Computed values

1. Mg2Co3Ni3C2 in P-4m2, +3% biaxial strain in the (001) plane: LDA mean atomic volume 10.7 Å³ per atom
2. YLuO3 in P3m1, -3% biaxial strain in the (0001) plane: PBE harmonic average of the effective mass of holes over crystal directions 0.891 m_0, strain-induced change in total energy 23.27 meV per atom, average in-plane stress (tensile positive) -9.349 GPa
3. In2Al3As5 in R3m: GW (G0W0@PBE) calculated band-gap energy 1.52 eV
4. HfO2 in P42/nmc, at 8 GPa: PBE mean atomic volume 10.8 Å³ per atom [experimental value: HfO2 (P21/c) at ambient pressure: volume 11.53 Å³/atom (diffraction)]
5. MgLaLuO4 in I4mm: PBE harmonic average of the effective mass of holes over crystal directions 2.277 m_0
6. zinc blende BeSe: r²SCAN+D4 compression modulus 82 GPa [experimental value: bulk modulus 92.2 GPa]
7. Rb2Pd3S4 in Fddd: PBE harmonic average of the effective mass of holes over crystal directions 4.239 m_0
8. B2 RbBr: PBE+D3(BJ) static dielectric constant ε_0 7.3 [experimental value: RbBr (Fm-3m): static permittivity 4.8]